Simulation summary

When orthorhombic WPtPd (space group Imm2) is calculated with MACE-MPA-0 (machine-learned potential), the volume per atom is 15.3 Å^3/atom.
When monoclinic Hg₂BiSbAs₂ (space group Pc) (2/2 SL) is calculated with PET-OMAD-S (machine-learned potential), the volume per atom is 26.7 Å^3/atom.
We ran MACE-MPA-0 (machine-learned potential) on orthorhombic IrPtSi₂ (space group Pmc2₁) (1/1 SL) and found that its volume per atom is 14.8 Å^3/atom.
We ran SevenNet-0 (machine-learned potential) on monoclinic Fe₃CuBi₄Te₄ (space group Pm) (remark: not the ground state; doubtful: it relaxed to a cell whose proportions differ from the given one's by over 8%) and found that its volume per atom is 32.1 Å^3/atom.
We ran revTPSS on trigonal Pt₂Ag (space group P-3m1) and found that its volume per atom is 15.4 Å^3/atom.
We ran SevenNet-0 (machine-learned potential) on KO (space group Cmce) and found that its volume per atom is 19.9 Å^3/atom. Measurements on KO (Cmce) find a volume of 19.10 Å³/atom (diffraction).
We ran GGA-PBEsol on Zr8Rh2FeNi (space group P422) (1 + 1 superlattice) and found that its volume per atom is 18.5 Å^3/atom.
When hexagonal Ti₁₀VCr (space group P-62m) (1/1 SL) is calculated with SevenNet-0 (machine-learned potential), the volume per atom is 16.6 Å^3/atom.